First-principles data

| Crystal | Symmetry | System | Method | Remark | Net moment [μB/atom] | observed |
|---|---|---|---|---|---|---|
| FeB-type MnB | Pnma | +2% biaxial strain in the (100) plane, other dimensions held | r²SCAN+rVV10 | - | 1.05 | unstrained MnB (Pnma): saturation moment per atom 0.9182 μB (powder, magnetometry) |
| tetragonal Al3 Co4 Mo1 | P4/mmm | - | LDA | - | 0.33 | - |
| monoclinic Fe1 Ta1 Te3 | P2_1/m | - | rev-vdW-DF2 | - | 0.38 | - |
| Rb2MnGeS4 | I-42m | on the lattice of Rb2MnSnS4 | r²SCAN+rVV10 | - | 0.00 | - |
| La2Mn2O3Te2 | I4/mmm | -0.8% biaxial strain in the (100) plane | HSE06 | - | 0.00 | - |
| eta-Mn3N2 | I4/mmm | biaxially strained by +3% in the (001) plane | TM | - | 0.00 | - |
| tetragonal Au5 Cr1 | P4/mmm | - | PBEsol | not the ground state | 0.59 | - |
| rhombohedral Be1 Co3 Ta2 | R-3m | lattice parameters set to Ta2BeNb3 values | PBEsol | - | 0.79 | - |
| monoclinic Co3 Fe2 Ga6 Ru1 | C2/m | - | PBEsol | - | 0.02 | - |
| rhombohedral Al1 Ce1 La1 O6 Ti1 | R3 | - | PBEsol+SOC | - | 0.20 | - |
| monoclinic Co2 Gd2 Ge3 Si3 | C2 | - | v2-sregTM | - | 1.38 | - |
| monoclinic B2 F8 V1 | C2/m | - | r²SCAN | - | 0.27 | - |